Task: estimate the DFT-HSE06 result for Ti3Au2NiGaAl2 [Amm2].
Answer: density of electronic states g(E) within roughly 0.2 eV on either side of the Fermi level 0.424 states/eV per atom

Task: estimate the DFT-r2SCAN result for SrLaAu2P2 [P-3m1, No. 164] (ε_[11-20] = -1.2%, uniaxial).
Answer: density of electronic states g(E) within roughly 0.2 eV on either side of the Fermi level 0.340 states/eV per atom, strain energy 1.385 meV atom⁻¹ and applied uniaxial stress (σ > 0 for tension) -1.641 GPa

Task: estimate the LDA (VWN) result for MnPd2In [Fm-3m] (at 2.5 GPa).
Answer: density of electronic states g(E) within roughly 0.2 eV on either side of the Fermi level 0.497 states/eV per atom, average electron speed at the Fermi level 6.649 10⁵ m/s, spin polarization near EF -24.05 % and largest single-site spin moment (m_max) 3.840 μ_B
Experimentally, MnPd2In (cubic, Fm-3m) at ambient pressure has an ordered moment of 4.3 μB (for Mn, 4.2 K).

Task: estimate the r2SCAN+D3(BJ)-ATM result for Li2SnF6 [P-31m].
Answer: static dielectric constant ε0 7

Q: What does DFT (LDA) give for Zr2AgIn [Pmmm]?
A: The E_f is -0.3 eV atom⁻¹.

Task: estimate the PET-OMat-S (machine-learned potential) result for CaPt3Cu2 [P6/mmm].
Answer: compression modulus 134 GPa

Q: What does mBJ give for defect chalcopyrite MnGa2Se4?
A: The largest single-site spin moment (m_max) is 4.255 μ_B.
In the lab, it shows an ordered moment of 4.8 μB (for Mn, neutron powder diffraction at 4.2 and 3 K).

Q: What does PBEsol+DMFT give for CaCuO2 [P4/mmm] (+1.6% biaxial strain in the (110) plane, other dimensions held)?
A: The max. long-lived d moment (PM state) is 0.251 μ_B, the largest instantaneous d-shell moment m_inst is 0.794 μ_B and the mass enhancement m*/m is 2.145.

Task: estimate the DFT-HSE06 result for VRh [P2/m, No. 10] ((001)-plane biaxial strain: +1%).
Answer: average volume per atom 13 A^3/atom
In the lab, unstrained VRh (P4/mmm) shows a volume of 13.58 Å³/atom (diffraction).

Q: What does DFT-HSE06 give for Heusler TiCu2Al?
A: The E_f is -0.3 eV atom⁻¹.

Task: estimate the SG4 result for SnSiGe2 [P3m1].
Answer: lowest optical phonon frequency at Γ (imaginary shown as negative) 33.05 1/cm

Q: What does DFT-r2SCAN give for InGa3Al4As8 [R3m, No. 160] (at the lattice parameters of InGa3Al4P8)?
A: The average nearest-neighbor distance is 2.377 Å and the ⟨d⟩ from the As site to its 4 NNs is 2.393 Å.

Task: estimate the HISS result for Zn4Cu4As3P [I4mm, No. 107].
Answer: theoretical E_gap 0.0 eV

Q: What does RPA@PBEsol give for NiPt2Co [P4/mmm, No. 123] (remark: doubtful: it includes the strain energy of another functional's geometry)?
A: The ΔE_mix vs. Pm-3m Ni3Co and Pm-3m Pt3Co is -72.69 meV atom⁻¹.

Q: What does DFT-PBEsol give for Sc2Ir3Ga [R-3m] (remark: without LO-TO splitting)?
A: The highest optical phonon frequency at Γ is 332 1/cm.

Q: What does r2SCAN+rVV10 give for AlTe [R3m, No. 160] (pressurized to 8 GPa)?
A: The theoretical E_gap is 0.4 eV.

Q: What does DFT-PBEsol give for fluorite-type BaF2 ((110)-plane biaxial strain: -0.8%)?
A: The theoretical E_gap is 6.8 eV.
Experimentally, unstrained BaF2 (Fm-3m) has a band gap of 10.6 eV (probably a direct gap, at 298 K, by two-photon absorption).

Q: What does DFT-PBEsol give for MgY2ZrN4 [I-42m, No. 121] (at the lattice parameters of MgIn2ZrN4)?
A: The static dielectric constant ε0 is 11.

Task: estimate the LDA (VWN) result for CdMnSn [P4/nmm, No. 129] (remark: not the ground state).
Answer: magnetic moment per atom 0.0 μB per atom

Q: What does DFT-PBEsol give for In4GaP3Sb2 [R3m] (+1.6% biaxial strain in the (11-20) plane)?
A: The strain energy is 4.361 meV atom⁻¹ and the average in-plane stress (σxx + σyy)/2 (tensile > 0) is 1.512 GPa.

Q: What does rVV10 give for Hf2SSe2Te [P3m1]?
A: The E_f is -1.2 eV atom⁻¹.

Task: estimate the DFT-r2SCAN result for Sc4NbV3Si4 [I-42m].
Answer: cell length a 5.320 Å, c-axis length 14.49 Å, ρ 4.356 g/cm3 and average nearest-neighbor distance 2.631 Å

Q: What does HSE06+D3(BJ) give for CdSbO2F [P21/m, No. 11]?
A: The me* is 1.36 m_e.

Task: estimate the PET-OMAD-S (machine-learned potential) result for Mg2Hg4SeS5 [Cm].
Answer: vt (polycrystal) 1.531 km/s and elastic-constant Debye temperature TD 176.4 K

Q: What does DFT-r2SCAN give for TaWV2Ge2 [P4mm, No. 99]?
A: The average volume per atom is 15 A^3/atom.

Q: What does DFT-PBEsol give for MgZnO2 [P-6m2, No. 187] ((10-10)-plane biaxial strain: +3%)?
A: The strain energy is 9.149 meV atom⁻¹ and the average in-plane stress (σxx + σyy)/2 (tensile > 0) is 4.606 GPa.

Task: estimate the QSGW result for CdZn2Se3 [P3m1] (at 1.5 GPa).
Answer: theoretical E_gap 2.5 eV

Task: estimate the mBJ result for CaHg3F8 [Pm-3m].
Answer: me* 0.60 m_e

Q: What does DFT-r2SCAN give for CdBeSSe [Pmn21, No. 31]?
A: The orientationally averaged electronic relative permittivity εr,∞ is 5.625 and the polarization-averaged long-wavelength refractive index is 2.372.

Task: estimate the DFT-r2SCAN result for Ag2NbAsO6 [P-1].
Answer: static dielectric constant ε0 13

Task: estimate the DFT-r2SCAN result for LaAsO3 [R3m, No. 160] (remark: without LO-TO splitting).
Answer: highest optical phonon frequency at Γ 750 1/cm

Q: What does DFT-PBEsol give for In2Ga4As3NSb2 [P1] (remark: doubtful: it relaxed to a cell whose proportions differ from the given one's by over 8%)?
A: The average volume per atom is 24 A^3/atom.